Computed values

* tetragonal H8RuSr [I4mm], spin-restricted: DFT-r2SCAN formation energy -0.29 eV/atom
* monoclinic Ca3MoO6 [P21/c]: DFT-r2SCAN volume 12.8 Å³/atom
* tetragonal CrO3V2 [P4/mmm], spin-restricted: DFT-PBE shear modulus 147 GPa, Young's modulus 373 GPa
* orthorhombic B3Ru2Sc [Cmcm]: DFT-PBE bulk modulus 246 GPa
* tetragonal calcium cyanamide [I4/mcm]: DFT-r2SCAN volume 12.1 Å³/atom [observed: CaCN2 (R-3m): volume = 14.54 Å³/atom (diffraction)]
* Fr2HfCl6 [Fm-3m]: HSEsol magnetic moment 0.00 μB/atom
* cubic InY3 [Pm-3m]: DFT-PBE largest atomic moment 0.17 μB, magnetisation 0.08 T, size of the spin polarisation at Fermi level 10 %, lead of parallel spins over the best other order 1 meV per magnetic atom
* rhombohedral Al2MgSe4 [R3m]: HSEsol theoretical least direct gap 1.17 eV, density 4.04 g/cm³, energy above competing phases 147 meV/atom
* monoclinic C2N4STe [Cm]: r2SCAN+D4 theoretical least direct gap 1.78 eV
* rhombohedral Br2Gd2N [R-3m]: r2SCAN+rVV10 density 7.09 g/cm³, cohesive energy 5.17 eV/atom, states at Fermi level 0.22 per eV per atom
* monoclinic CsCu2P2Rb3 [Pm]: DFT-r2SCAN magnetic moment 0.00 μB/atom
* orthorhombic Cl3Cs2I2V [Cmmm]: r2SCAN+U+rVV10 magnetic moment 0.00 μB/atom